Calculated properties

| Formula | Space group | Case | Method | Remark | Result | observed |
|---|---|---|---|---|---|---|
| FeNb | Cmmm | - | PBEsol | not the ground state | net magnetization 0.8 μB/atom | - |
| CuNd2O4 | Fmmm | - | PBEsol | - | V/N 12 Å^3/atom | CuNd2O4 (I4/mmm): volume 13.57 Å³/atom (293 K, diffraction) |
| ordered Mg0.5Zn0.5O | C2 | - | PBEsol | - | theoretical density 5.290 g/cm^3; mean nearest-neighbour (NN) spacing 2.110 angstrom; lattice parameter a 10.40 angstrom; length of lattice vector b 6.002 angstrom; c lattice constant 5.192 angstrom; β angle of the conventional unit cell 109.5 ° | - |
| TeMoO6 | P4/mmm | at 6 GPa | PBE | doubtful: the average over energy may be far from the value at the Fermi level itself, and can even change the other way | N(E) within ~0.2 eV of EF 0.077 states/eV per atom | - |
| Fe3Y | R-3m | (0001) in-plane biaxial strain of -1% | PBEsol | - | V/N 14 Å^3/atom | - |
| Al2GaInP4 | P-42m | ε_[001] = -1.2%, uniaxial | GFN1-xTB (tight binding) | - | strain energy Es 0.604 meV/atom; σ (uniaxial, tension positive) -0.685 GPa | - |
| wurtzite ZnS | P63mc | - | PBEsol | without LO-TO splitting | ω_max(Γ) 337 1/cm | ZnS (F-43m): highest zone-centre phonon 277 cm⁻¹ (Raman scattering at room temperature) |
| WC-type NbN | P-6m2 | +3% biaxial strain in the (0001) plane, other dimensions held | PBEsol | - | N(E) within ~0.2 eV of EF 0.137 states/eV per atom; strain energy Es 45.20 meV/atom; mean in-plane stress (negative in compression) 21.46 GPa | - |
| In2GaP3 | Imm2 | -0.75% uniaxial strain along [100] | LDA | - | theoretical lowest direct bandgap 0.821 eV | - |
| Lu2CoO4 | Pnma | - | PBE+U | - | maximum atom-resolved spin moment 2.620 μ_B | - |
| Ba3HfO9Sn2 | P4/mmm | - | PBE | - | average electron effective mass 0.23 m₀ | - |
| In2HfSiO7 | Cm | - | LAK | doubtful: it includes the strain energy of another functional's geometry | ΔHf -2.8 eV atom⁻¹ | - |